Calculated properties

We ran DFT (PBE) on Pt₂Ni₂Ga₃Al₃ (Pm, no. 6) and found that its volume per atom is 15.3 Å³/atom.

In the lab, InGaO3 (P63/mmc) shows a volume of 11.42 Å³/atom (diffraction). We ran DFT (r2SCAN) on InGaO3 (R3m) and found that its volume per atom is 11.5 Å³/atom.

We ran DFT (LDA) on rock-salt cesium bromide (Fm3̄m, no. 225) and found that its volume per atom is 43.3 Å³/atom.

When Na₅Li₃O₄ (P4̄3m, no. 215) is calculated with DFT (PBEsol), the volume per atom is 12.2 Å³/atom.

As measured, As (Cmce) has a volume of 22.13 Å³/atom (diffraction). We ran DFT (LDA) on arsenic (Cmce, no. 64) (remark: doubtful: it relaxed to a cell whose proportions differ from the given one's by over 8%) and found that its volume per atom is 21.0 Å³/atom.

When TiNb₃C₂N₂ (P6̄m2, no. 187) is calculated with PET-OMat-S (machine-learned potential), the volume per atom is 10.8 Å³/atom.

When BiS2 (C2/m) is calculated with DFT (r2SCAN), the volume per atom is 25.0 Å³/atom.

When Th₂SiGe (Pmc2₁, no. 26) is calculated with PET-MAD-S 1.6 (machine-learned potential), the volume per atom is 24.2 Å³/atom.

In the lab, SiO2 (P63/mmc) shows a volume of 15.23 Å³/atom (diffraction). We ran SevenNet-l3i5 (machine-learned potential) on β-tridymite silica and found that its volume per atom is 17.3 Å³/atom.

When Zn3S2Se (Imm2) is calculated with MACE-MPA-0 (machine-learned potential), the volume per atom is 21.3 Å³/atom.

When YInSc3N5 (Cm) is calculated with PET-MAD-S 1.6 (machine-learned potential), the volume per atom is 12.3 Å³/atom.

When Ta₂WNbMo₂C₃N₃ (Cm, no. 8) is calculated with DFT (PBEsol), the volume per atom is 10.3 Å³/atom.

When Si5C3SnGe (Cm) is calculated with DFT (PBE), the volume per atom is 14.6 Å³/atom.

In experiments on Sb2Se3 (Pnma), the volume is 26.92 Å³/atom (diffraction). We ran SevenNet-0+D3(BJ) (machine-learned potential) on antimony selenide (Pnma, no. 62) and found that its volume per atom is 26.1 Å³/atom.

When Sn₃MgO₄ (P1̄, no. 2) is calculated with DFT (PBEsol), the volume per atom is 17.0 Å³/atom.

When HfZrSn₂S₈ (C2/m, no. 12) is calculated with PET-MAD-S 1.6+D3(BJ) (machine-learned potential), the volume per atom is 23.1 Å³/atom.

When SrZn₂AsSb (P3m1, no. 156) is calculated with DFT (PBEsol), the volume per atom is 24.2 Å³/atom.

When GaAl₂As₃ (Imm2, no. 44) is calculated with DFT (PBEsol), the volume per atom is 23.0 Å³/atom.

We ran DFT (PBE) on InCu₃O₂ (P2, no. 3) and found that its volume per atom is 16.2 Å³/atom.

When Hf5CPN3 (Cm) is calculated with DFT (r2SCAN), the volume per atom is 12.9 Å³/atom.

When HgZnBiBr (P3m1, no. 156) is calculated with PET-OMat-S (machine-learned potential), the volume per atom is 35.5 Å³/atom.

When NbNO (P21/c) is measured, the volume is 10.65 Å³/atom (diffraction). We ran DFT (PBE) on NbNO (C2/m) and found that its volume per atom is 13.7 Å³/atom.

When Sc₃GaO₆ (R3, no. 146) is calculated with SevenNet-0+D3(BJ) (machine-learned potential), the volume per atom is 11.3 Å³/atom.

When Li₂Zn₂AsP (P4̄m2, no. 115) is calculated with BLYP, the volume per atom is 17.8 Å³/atom.

When Sr₄HfTiNb₂O₁₂ (I4/mmm, no. 139) is calculated with DFT (PBEsol), the volume per atom is 12.9 Å³/atom.

When hafnium titanate (Pmmm, no. 47) is calculated with SevenNet-0+D3(BJ) (machine-learned potential), the volume per atom is 11.6 Å³/atom.

We ran DFT (PBEsol) on SrGaGeH (P3m1) and found that its volume per atom is 18.6 Å³/atom.

When ScN (Fm-3m) is measured, the volume is 11.46 Å³/atom (diffraction). When zinc-blende scandium nitride (F4̄3m, no. 216) is calculated with DFT (LDA), the volume per atom is 13.9 Å³/atom.

When SnGe₃ (P3m1, no. 156) is calculated with MACE-MPA-0 (machine-learned potential), the volume per atom is 26.3 Å³/atom.

We ran rev-vdW-DF2 on WMoO₆ (Pmc2₁, no. 26) and found that its volume per atom is 12.7 Å³/atom.

We ran PET-MAD-S 1.6 (machine-learned potential) on CaAl₂C₂ (P2/m, no. 10) and found that its volume per atom is 14.6 Å³/atom.

We ran DFT (r2SCAN) on InAl2GaPAs3 (Pm) and found that its volume per atom is 23.4 Å³/atom.